Task: estimate the r2SCAN+rVV10 result for a (001) slab of NaTa$_6$Ni$_{30}$Cu$_6$Te$_6$ [Cmmm] (nonmagnetic calculation).
Answer: surface energy 0.23 J/m²

Q: What does G0W0@r2SCAN (with r2SCAN's spin-orbit coupling added) give for Ba$_2$AcZr$_3$AsO$_8$ [Pmma]?
A: The calculated least direct gap by G0W0 with spin-orbit coupling is 2.05 eV and the calculated excess of the least direct gap over the band gap by G0W0 with spin-orbit coupling is 0.00 eV.

Task: estimate the HSE06 hybrid DFT result for KCuO [Ibca].
Answer: volume 19.9 Å³ per atom
Measurements on KCuO (I-4m2) find a volume of 19.82 Å³/atom (diffraction).

Q: What does r2SCAN meta-GGA give for HgIr2Se4 [Fd-3m]?
A: The net moment is 0.00 μB per atom.

Q: What does G0W0@r2SCAN (with r2SCAN's spin-orbit coupling added) give for MgZn$_3$Te$_4$ [P$\bar{4}$3m]?
A: The calculated least direct gap by G0W0 with spin-orbit coupling is 2.43 eV and the calculated excess of the least direct gap over the band gap by G0W0 with spin-orbit coupling is 0.00 eV.

Task: estimate the r2SCAN+U result for Na$_7$Pr$_{16}$MnRu$_7$SiO$_{48}$ [P$\bar{1}$] (remark: 4f moments left out; the magnetic order is undecided).
Answer: net moment 0.03 μB per atom

Task: estimate the HSE06 hybrid DFT result for Pt2TiS6 [P-3m1].
Answer: calculated least direct gap 0.96 eV and calculated band gap with spin-orbit coupling 0.76 eV

Q: What does r2SCAN meta-GGA give for NiW$_2$O$_6$ [P4$_2$/mnm]?
A: The volume is 10.7 Å³ per atom.

Q: What does r2SCAN meta-GGA give for a (001) slab of BaSi$_2$O$_5$ [C2/c]?
A: The ionization potential is 4.87 eV.

Q: What does r2SCAN meta-GGA give for NaHfIr$_4$AlSi$_2$ [P4/mmm]?
A: The shear modulus is 86 GPa and the Young's modulus is 221 GPa.

Q: What does r2SCAN meta-GGA give for Co$_3$Zn$_2$ [P4$_1$2$_1$2]?
A: The density is 8.52 g/cm³, the cohesive energy is 3.42 eV/atom and the states at Fermi level is 0.44 per eV per atom.

Task: estimate the r2SCAN meta-GGA result for Pd$_3$Au$_7$ [P$\bar{6}$].
Answer: energy of formation -0.07 eV per atom

Task: estimate the r2SCAN meta-GGA result for Sc2ZrMoN4 [P2/c].
Answer: volume 11.1 Å³ per atom

Task: estimate the r2SCAN meta-GGA result for chrysoberyl (BeAl$_2$O$_4$).
Answer: density 3.71 g/cm³, energy above competing phases -16 meV/atom and cohesive energy 6.42 eV/atom
In experiments on it, the density is 3.75 g/cm³ (chrysoberyl, from specific gravity).

Q: What does r2SCAN meta-GGA give for Hf2Nb5Ga3Al20 [Cmmm]?
A: The shear modulus is 89 GPa and the Young's modulus is 216 GPa.

Q: What does r2SCAN+U give for CaNi$_3$O$_6$ [P6$_3$22]?
A: The volume is 11.7 Å³ per atom.